Calculated properties

HSE06 gives ThLiNTe in R3̄m a calculated lowest direct band-gap energy E_dir of 1.949 eV.
SCAN predicts that BiGaCd₂O₆ in R3 has a calculated lowest direct band-gap energy E_dir of 0.543 eV.
HSE06 predicts that 2H-BaNiO3 in P63/mmc (+3% biaxial strain in the (0001) plane, other dimensions held) has a calculated lowest direct band-gap energy E_dir of 3.212 eV.
DSH gives Al₃InP₄ in Amm2 (at 1.5 GPa) a calculated lowest direct band-gap energy E_dir of 2.248 eV.
PBEsol0 predicts that Hg₂Cd₃Te₅ in R3m has a calculated lowest direct band-gap energy E_dir of 1.109 eV.
Experiment gives ScBa2SbO6 (Fm-3m) a band gap of 4.2 eV (powder, diffuse reflectance). B3PW91 gives double perovskite ScBa₂SbO₆ a calculated lowest direct band-gap energy E_dir of 5.533 eV.
LDA predicts that ZnCsAs in P6̄m2 (on the lattice of CsZnP) has a calculated lowest direct band-gap energy E_dir of 0.337 eV.
HSE06 predicts that Rb4SiCN4 in C2/m has a calculated lowest direct band-gap energy E_dir of 2.246 eV.
In the lab, GaSb (zinc blende, F-43m) shows a band gap of 0.81 eV (0 K, temperature-dependent photoluminescence). HSE06 gives GaSb in R-3m (remark: doubtful) a calculated lowest direct band-gap energy E_dir of 0.701 eV.
LDA predicts that aluminum monosulfide in P6₃/mmc has a calculated lowest direct band-gap energy E_dir of 2.240 eV.
When CuAlBr4 (P-42c) is measured, the optical gap is 4.39 eV (powder, diffuse reflectance onset). LDA (VWN) gives CuAlBr4 in I-4 a calculated lowest direct band-gap energy E_dir of 2.351 eV.
r2SCAN predicts that BaSrSe2O6 in R-3 has a calculated lowest direct band-gap energy E_dir of 4.989 eV.
HSE06 gives Nb₂GaInMg₄N₈ in Pm a calculated lowest direct band-gap energy E_dir of 4.116 eV.
GW (G₀W₀@HSE06) predicts that MoWO₄ in R3m has a calculated lowest direct band-gap energy E_dir of 2.344 eV.
B3LYP predicts that B2NP in P-4m2 (-2% biaxial strain in the (001) plane) has a calculated lowest direct band-gap energy E_dir of 2.182 eV.
GW (G₀W₀@PBEsol) predicts that HgMgAg₂F₆ in R3̄ has a calculated lowest direct band-gap energy E_dir of 3.395 eV.
LDA gives WSTe in P-3m1 (+2.4% biaxial strain in the (0001) plane) (remark: doubtful: the gap is so narrow that the bands may be crossed or inverted) a calculated lowest direct band-gap energy E_dir of 1.230 eV.
PBE0-1/3 gives Sr4S3Se in P4/mmm (at 0.5 GPa) a calculated lowest direct band-gap energy E_dir of 4.518 eV.
MN15 predicts that SrAl2Te4 in P4/nbm (-3% biaxial strain in the (110) plane) has a calculated lowest direct band-gap energy E_dir of 3.325 eV.
r2SCAN predicts that HgLiI₃ in C2/m has a calculated lowest direct band-gap energy E_dir of 2.123 eV.
PBEsol predicts that AlLaLi₂O₄ in I4̄2m (+2.4% biaxial strain in the (110) plane) has a calculated lowest direct band-gap energy E_dir of 4.680 eV.
rVV10 gives AtCl3 in Cmc21 a calculated lowest direct band-gap energy E_dir of 1.108 eV.
In experiments on unstrained CdSe (zincblende, F-43m), the band gap is 1.7 eV (300 K). HSE06 predicts that zinc-blende cadmium selenide (+2.4% biaxial strain in the (110) plane, other dimensions held) has a calculated lowest direct band-gap energy E_dir of 1.321 eV.
HSE06 predicts that Sn₂HfGeO₈ in C2/m has a calculated lowest direct band-gap energy E_dir of 3.810 eV.
In experiments on Zn2MgO3 (alloy, P63mc), the band gap is 3.99 eV (film, optical transmission). DD-RSH-CAM gives Zn₂MgO₃ in I4/mmm (+1.5% biaxial strain in the (001) plane) a calculated lowest direct band-gap energy E_dir of 5.417 eV.
LMBJ gives GaIn₂Na₃O₆ in P3̄1m (-1% uniaxial strain along [0001]) a calculated lowest direct band-gap energy E_dir of 5.090 eV.
HSE06 gives TiSiC₂ in P3m1 (at 12 GPa) a calculated lowest direct band-gap energy E_dir of 1.679 eV.
GW (G₀W₀@HSE06) predicts that TeSO₆ in R3̄ (on the lattice of TeSeO6) has a calculated lowest direct band-gap energy E_dir of 2.824 eV.
HSE06 predicts that ZnCdO₂ in R3m has a calculated lowest direct band-gap energy E_dir of 1.234 eV.
HSE06 gives double perovskite Ba2ScNbO6 in Fm-3m a calculated lowest direct band-gap energy E_dir of 4.282 eV.
GW (G₀W₀@r2SCAN) predicts that Al₃In₂As₂Sb₃ in R3m (-4.5% biaxial strain in the (0001) plane, other dimensions held) has a calculated lowest direct band-gap energy E_dir of 1.495 eV.
r2SCANh predicts that AlInAu₂S₂Se₂ in C2 has a calculated lowest direct band-gap energy E_dir of 2.790 eV.